compound, space group, system, functional, result, experiment
Cs4Zn2SnSi, Amm2, -, MS-B86bl, volume 43.7 Å³ per atom, -
Lu2PtAl3, R-3m, on the lattice of La2PtAl3, HSE06 hybrid DFT, density of states within about 0.2 eV of the Fermi level 0.515 states/eV per atom, -
L10 NiFe, -, -, r²SCAN+SOC, "density of states within about 0.2 eV of the Fermi level 0.643 states/eV per atom; largest spin moment on one atom 2.933 μB; largest orbital moment on one atom, in size 0.047 μB", "NiFe (alloy, Fm-3m): ordered moment 2.6 μB (for Fe, neutron diffuse scattering)"
MoAl2, Cmmm, -, r2SCAN meta-GGA, energy of formation -0.20 eV per atom, -